## cubic perovskite strontium ferrate(IV)
r²SCAN+rVV10 results
density of states within about 0.2 eV of the Fermi level: 0.167 states/eV per atom
spin polarisation near the Fermi level: 13.70 %
largest spin moment on one atom: 3.353 μB
lab value: ordered moment 2.96 μB (cubic perovskite, single crystal, for Fe, 2 K, single-crystal neutron diffraction)

## VPt2Al (Fm-3m)
SCAN+rVV10 results
density of states within about 0.2 eV of the Fermi level: 0.594 states/eV per atom
mean Fermi velocity: 5.083 10⁵ m/s
spin polarisation near the Fermi level: 22.74 %
largest spin moment on one atom: 1.895 μB

## VW (Fd-3m, cubic)
DFT-LDA results
density of states within about 0.2 eV of the Fermi level: 0.830 states/eV per atom
mean Fermi velocity: 5.518 10⁵ m/s
energy relative to the Cmmm structure: -14.60 meV/atom

## WPtRu (P4/nmm)
HSE06 hybrid DFT results
density of states within about 0.2 eV of the Fermi level: 0.441 states/eV per atom

## Mo (molybdenum) (Cccm, orthorhombic)
r²SCAN+SOC results
density of states within about 0.2 eV of the Fermi level: 1.020 states/eV per atom

## Co2N (dicobalt nitride) (Pnnm, orthorhombic), strained +3.6% in shear between [010] and [100]
DFT (PBEsol) results
density of states within about 0.2 eV of the Fermi level: 0.877 states/eV per atom
energy relative to the unstrained cell: 5.758 meV/atom
shear stress: 5.824 GPa

## PdCuZn2 (Fm-3m, cubic), fixed PdCuAl2 cell
rSCAN results
density of states within about 0.2 eV of the Fermi level: 0.297 states/eV per atom
mean Fermi velocity: 11.72 10⁵ m/s

## Ta2MoSe4Te2 (P3m1, trigonal)
optB88-vdW results
density of states within about 0.2 eV of the Fermi level: 0.752 states/eV per atom